Calculated properties

SnPd2Li (Fm-3m, #225); PET-MAD-S 1.6 (machine-learned potential); volume per atom: 16 Å^3/atom; vs experimental value: volume = 15.36 Å³/atom (diffraction)
Al3RhLa3Ge2 (P-62m, #189); r2SCAN; volume per atom: 23 Å^3/atom
tetragonal perovskite SnSrO3; PBEsol+U+D3(BJ)-ATM; volume per atom: 13 Å^3/atom; vs experimental value: SnSrO3 (Pnma): volume = 13.13 Å³/atom (diffraction)
rock-salt YN; PBEsol; volume per atom: 14 Å^3/atom; vs experimental value: volume = 14.65 Å³/atom (diffraction)
ZnN2F2 (C2/m), at 2 GPa; vdW-DF2 (remark: doubtful: the cell isn't fully relaxed); volume per atom: 14 Å^3/atom
RhEuSi (P4/nmm, #129); optPBE-vdW; volume per atom: 21 Å^3/atom
ZnGaAl (F-43m); HSE06; volume per atom: 18 Å^3/atom
SnGeAs2 (I-42d, #122); PBEsol; volume per atom: 24 Å^3/atom
Ca4PbTe5 (I4/mmm); PET-OMAD-S (machine-learned potential); volume per atom: 32 Å^3/atom
CGe3 (P-4m2, #115); WC; volume per atom: 17 Å^3/atom
Bi2MgSrCs2 (P-4m2, #115); HSE06; volume per atom: 44 Å^3/atom
MoO3 (Pbcm, #57); PET-OMAD-S (machine-learned potential); volume per atom: 14 Å^3/atom; vs experimental value: MoO3 (Pnma): volume = 12.69 Å³/atom (diffraction)